Sc6Zr3SO2 [C2/m, #12] was studied in optB88-vdW, where its density of states within about 0.4 eV of the Fermi level equals 0.982 states/eV per atom. La6CuAuAl6Si4 [P-62m, #189] (+4.5% biaxial strain in the (0001) plane) was studied in optPBE-vdW, where its density of states within about 0.4 eV of the Fermi level equals 0.506 states/eV per atom. Within rev-vdW-DF2, HfTiZr2Se8 [C2, #5] is found to have a density of states within about 0.4 eV of the Fermi level of 0.223 states/eV per atom. Within N12, LuNi7O12 [Im-3] is found to have a density of states within about 0.4 eV of the Fermi level of 0.664 states/eV per atom, a spin polarisation near the Fermi level of -11.83 % and a largest spin moment on one atom of 0.216 μB. Within mBEEF, HfZrV6Ge4 [Amm2, #38] (-1.2% biaxial strain in the (001) plane) (remark: doubtful: the average over energy may be far from the value at the Fermi level itself, and can even change the other way) is found to have a density of states within about 0.4 eV of the Fermi level of 0.472 states/eV per atom. Experiment gives PuPd3 (Pm-3m) an ordered moment of 0.8 μB (for Pu, neutron diffraction). Within DFT (LDA), Cu3Au-type PuPd3 (remark: not the ground state) is found to have a density of states within about 0.4 eV of the Fermi level of 2.162 states/eV per atom and a largest spin moment on one atom of 4.672 μB. Within r2SCAN-L, BaSrCu3O5 [C2/m, #12] (C2/m order with 100% unlike pairs) is found to have a density of states within about 0.4 eV of the Fermi level of 0.271 states/eV per atom. Within DFT (LDA), FeCdSn5 [Ama2, #40] is found to have a density of states within about 0.4 eV of the Fermi level of 0.611 states/eV per atom. Within DFT-r2SCAN, Y3Ir3Sn [Cmcm, #63] is found to have a density of states within about 0.4 eV of the Fermi level of 0.638 states/eV per atom. Mn3PtPdNi7 [Pmmm, #47] was studied in PBEsol+SOC, where its density of states within about 0.4 eV of the Fermi level equals 1.113 states/eV per atom, its largest spin moment on one atom equals 3.278 μB and its largest orbital moment on one atom, in size equals 0.029 μB. Hf4Zr4Mo3WIr4 [P-43m, #215] (-1.5% biaxial strain in the (001) plane) was studied in AM05, where its density of states within about 0.4 eV of the Fermi level equals 0.776 states/eV per atom. gamma-trititanium pentaoxide was studied in r2SCAN-L, where its density of states within about 0.4 eV of the Fermi level equals 0.740 states/eV per atom. UPdSb2 [P4/nmm, #129] (+1% biaxial strain in the (001) plane) was studied in DFT-r2SCAN, where its density of states within about 0.4 eV of the Fermi level equals 0.682 states/eV per atom and its largest spin moment on one atom equals 2.295 μB. Hf2MnPt9 [I4/mmm, #139] was studied in DFT-r2SCAN (remark: not the ground state), where its density of states within about 0.4 eV of the Fermi level equals 0.500 states/eV per atom, its spin polarisation near the Fermi level equals 6.66 % and its largest spin moment on one atom equals 4.345 μB. Within optB88-vdW, Ta2IrAl3 [P63/mmc] is found to have a density of states within about 0.4 eV of the Fermi level of 0.527 states/eV per atom. Ni9AuSn2 [P4/mmm, #123] was studied in DFT (LDA), where its density of states within about 0.4 eV of the Fermi level equals 1.365 states/eV per atom and its largest spin moment on one atom equals 0.000 μB.